Computed values

r²SCAN, Reuss's bound at 300 K predicts that ZrSiO4 (I41/amd) has a bulk modulus in the Reuss approximation at T = 300 K from the r2SCAN meta-GGA of 216.5 GPa. When it is measured, the bulk modulus is 224.9 GPa (zircon, single crystal, 300 K, single-crystal X-ray diffraction in diamond-anvil cell). r²SCAN, Reuss's bound at 300 K predicts that Li4Nd3Ge4 (Immm) has a bulk modulus in the Reuss approximation at T = 300 K from the r2SCAN meta-GGA of 57.1 GPa. r²SCAN, Reuss's bound at 300 K gives B3O3N (R32, #155) a bulk modulus in the Reuss approximation at T = 300 K from the r2SCAN meta-GGA of 33.1 GPa. r²SCAN, Reuss's bound at 300 K predicts that Mn2TiO6 (P42/mnm, #136) has a bulk modulus in the Reuss approximation at T = 300 K from the r2SCAN meta-GGA of 234.5 GPa. r²SCAN+rVV10, Reuss's bound at 300 K predicts that NaLi2P (Fm-3m, #225) has a bulk modulus in the Reuss approximation at T = 300 K from the r2SCAN meta-GGA of 37.6 GPa. r²SCAN, Reuss's bound at 300 K predicts that LuZrCo4 (F-43m) has a bulk modulus in the Reuss approximation at T = 300 K from the r2SCAN meta-GGA of 173.9 GPa. r²SCAN, Reuss's bound at 300 K gives Hf2Rh5PtB (I4mm, #107) a bulk modulus in the Reuss approximation at T = 300 K from the r2SCAN meta-GGA of 236.9 GPa. r²SCAN, Reuss's bound at 300 K predicts that magnesium cobaltite (MgCo2O4) (R3m, #160) has a bulk modulus in the Reuss approximation at T = 300 K from the r2SCAN meta-GGA of 190.6 GPa. r²SCAN, Reuss's bound at 300 K gives Lu2IBr5 (F222, #22) a bulk modulus in the Reuss approximation at T = 300 K from the r2SCAN meta-GGA of 6.7 GPa. r²SCAN, Reuss's bound at 300 K gives LaCoTeO6 (P6322, #182) a bulk modulus in the Reuss approximation at T = 300 K from the r2SCAN meta-GGA of 149.1 GPa. r²SCAN, Reuss's bound at 300 K predicts that β-lutetium pyrosilicate has a bulk modulus in the Reuss approximation at T = 300 K from the r2SCAN meta-GGA of 154.7 GPa. r²SCAN, Reuss's bound at 300 K predicts that Sc2ZrS5 (C2/m, #12) has a bulk modulus in the Reuss approximation at T = 300 K from the r2SCAN meta-GGA of 43.5 GPa. r²SCAN, Reuss's bound at 300 K gives BeGaBO4 (I-4) a bulk modulus in the Reuss approximation at T = 300 K from the r2SCAN meta-GGA of 166.2 GPa. r²SCAN, Reuss's bound at 300 K gives CaWN2 (P63/mmc, #194) a bulk modulus in the Reuss approximation at T = 300 K from the r2SCAN meta-GGA of 242.3 GPa. r²SCAN, Reuss's bound at 300 K predicts that YAgO2 (P63/mmc) has a bulk modulus in the Reuss approximation at T = 300 K from the r2SCAN meta-GGA of 110.5 GPa. r²SCAN, Reuss's bound at 300 K gives CaPt3O6 (C2/m, #12) a bulk modulus in the Reuss approximation at T = 300 K from the r2SCAN meta-GGA of 85.2 GPa. r²SCAN, Reuss's bound at 300 K predicts that La2NiIr3 (R-3m, #166) has a bulk modulus in the Reuss approximation at T = 300 K from the r2SCAN meta-GGA of 159.9 GPa. r²SCAN, Reuss's bound at 300 K predicts that Sc3Al5O12 (Ia-3d) has a bulk modulus in the Reuss approximation at T = 300 K from the r2SCAN meta-GGA of 185.1 GPa. r²SCAN, Reuss's bound at 300 K gives Be2ScSbO6 (R-3, #148) a bulk modulus in the Reuss approximation at T = 300 K from the r2SCAN meta-GGA of 184.7 GPa. r²SCAN, Reuss's bound at 300 K predicts that FeCoGa (P-3m1) has a bulk modulus in the Reuss approximation at T = 300 K from the r2SCAN meta-GGA of 152.2 GPa. r²SCAN, Reuss's bound at 300 K predicts that Ti3MnB8 (P6/mmm, #191) has a bulk modulus in the Reuss approximation at T = 300 K from the r2SCAN meta-GGA of 231.6 GPa. r²SCAN, Reuss's bound at 300 K gives beta-MoSi2 (P6222) a bulk modulus in the Reuss approximation at T = 300 K from the r2SCAN meta-GGA of 213.7 GPa. In experiments on MoSi2 (tetragonal, I4/mmm), the bulk modulus is 191.8 GPa (about 95% dense, 5.991 g/cc). r²SCAN, Reuss's bound at 300 K predicts that BaBO3 (Pnma, #62) has a bulk modulus in the Reuss approximation at T = 300 K from the r2SCAN meta-GGA of 50.3 GPa. r²SCAN, Reuss's bound at 300 K gives Mn2GaCr3Se8 (R-3m, #166) a bulk modulus in the Reuss approximation at T = 300 K from the r2SCAN meta-GGA of 69.6 GPa. r²SCAN, Reuss's bound at 300 K predicts that hafnium germanate (HfGeO4) (I41/amd, #141) has a bulk modulus in the Reuss approximation at T = 300 K from the r2SCAN meta-GGA of 213.7 GPa. In experiments on HfGeO4 (I41/a), the bulk modulus is 242 GPa (high-pressure angle-dispersive powder X-ray diffraction). r²SCAN, Reuss's bound at 300 K predicts that Al16SiAs15 (I-43m) has a bulk modulus in the Reuss approximation at T = 300 K from the r2SCAN meta-GGA of 73.1 GPa. r²SCAN, Reuss's bound at 300 K gives CoIr4 (I4/m, #87) a bulk modulus in the Reuss approximation at T = 300 K from the r2SCAN meta-GGA of 319.9 GPa. r²SCAN, Reuss's bound at 300 K gives Y5Ru2O12 (C2/m) a bulk modulus in the Reuss approximation at T = 300 K from the r2SCAN meta-GGA of 161.2 GPa. r²SCAN, Reuss's bound at 300 K gives TaON (C2/m) a bulk modulus in the Reuss approximation at T = 300 K from the r2SCAN meta-GGA of 235.3 GPa. r²SCAN, Reuss's bound at 300 K predicts that indium β-alumina (InAl11O17) has a bulk modulus in the Reuss approximation at T = 300 K from the r2SCAN meta-GGA of 162.7 GPa. r²SCAN, Reuss's bound at 300 K predicts that magnesium orthosilicate (Mg2SiO4) (I-42d, #122) has a bulk modulus in the Reuss approximation at T = 300 K from the r2SCAN meta-GGA of 55.7 GPa. Measurements on Mg2SiO4 (olivine, Pnma) find a bulk modulus of 127 GPa (300 K). r²SCAN, Reuss's bound at 300 K gives NaSrBi (P-62m, #189) a bulk modulus in the Reuss approximation at T = 300 K from the r2SCAN meta-GGA of 26.3 GPa.